When Na2Ti2Sb2O (I4/mmm) is measured, the volume is 20.40 Å³/atom (diffraction). Within r2SCAN+D4, Na2Ti2Sb2O (space group I4/mmm, No. 139) is found to have a mean atomic volume of 20.3 Å^3/atom.
Within rev-vdW-DF2, HoAu2 (space group I4/mmm) is found to have a ΔEf of -0.93 eV per atom.
Measurements on FeCl2 (R-3m) find a volume of 21.91 Å³/atom (diffraction). lawrencite (FeCl2) (space group R-3m) was studied in r2SCAN+U+rVV10, where its mean atomic volume equals 21.6 Å^3/atom.
When Pt (Fm-3m) is measured, a = 3.916 Å (fcc, 293 K). Within HSE06+D3, Pt (space group Fm-3m, No. 225) is found to have a unit cell dimension a of 3.883 Å.
Within r2SCANh, CaC2 (space group I4/mmm, No. 139) is found to have a calculated minimum direct band gap of 3.53 eV.
In the lab, Ca(Al0.5Ta0.5)O3 (alloy, perovskite, P21/c) shows a static permittivity of 20 (ceramic, microwave frequency). double perovskite Ca2AlTaO6 was studied in r²SCAN, where its static relative permittivity equals 21.2.
Within revPBE, orthorhombic PdS2 (space group Pbca) (remark: it relaxed far from the starting structure) is found to have a calculated minimum direct band gap of 1.60 eV.
rutile-type RuO2 was studied in rev-vdW-DF2, where its magnetic moment per atom equals 0.00 μB per atom.
scheelite-type LiLuF4 was studied in r²SCAN, where its C33 equals 183 GPa, its C44 equals 42.7 GPa and its C66 equals 22.3 GPa.
Within revPBE, Na3Li(SO4)2·6H2O (space group R3c, No. 161) is found to have a polycrystalline shear modulus G of 11.8 GPa, a Young's modulus of a randomly oriented polycrystal of 30.1 GPa, a polycrystalline Poisson's ratio ν of 0.275, a C11 of 39.2 GPa, a C12 of 16.3 GPa and a C13 of 12.1 GPa.
Experiment gives BeSiN2 (Pna21) a = 4.977, b = 5.747, c = 4.674 Å (diffraction, on the paper's own axes). orthorhombic BeSiN2 was studied in r2SCAN+rVV10, where its unit cell dimension a equals 4.965 Å, its b equals 5.734 Å and its c lattice constant equals 4.668 Å.
SmCrO3 (space group Pnma, No. 62) was studied in r2SCAN0, where its ΔEf equals -3.32 eV per atom.
As measured, Tl2Ba2CaCu2O8 (I4/mmm) has a volume of 14.52 Å³/atom (diffraction). Tl-2212 (Tl2Ba2CaCu2O8) was studied in LAK, where its mean atomic volume equals 15.4 Å^3/atom.
Experiment gives LaAl3 (P63/mmc) a = 6.667, c = 4.616 Å (Ni3Sn type, X-ray powder diffraction). Within optB86b-vdW, Ni3Sn-type LaAl3 (space group P6_3/mmc, No. 194) is found to have a unit cell dimension a of 6.666 Å and a c lattice constant of 4.597 Å.
Within HSE06, Cu2SnS3 (space group Cc, No. 9) is found to have a calculated band gap of 0.77 eV.
Experiment gives AlAs (F-43m) a refractive index of 3.18 (near the band-gap wavelength). zinc-blende AlAs was studied in r²SCAN (remark: of the electrons alone, at long wavelengths), where its optical index n equals 2.85.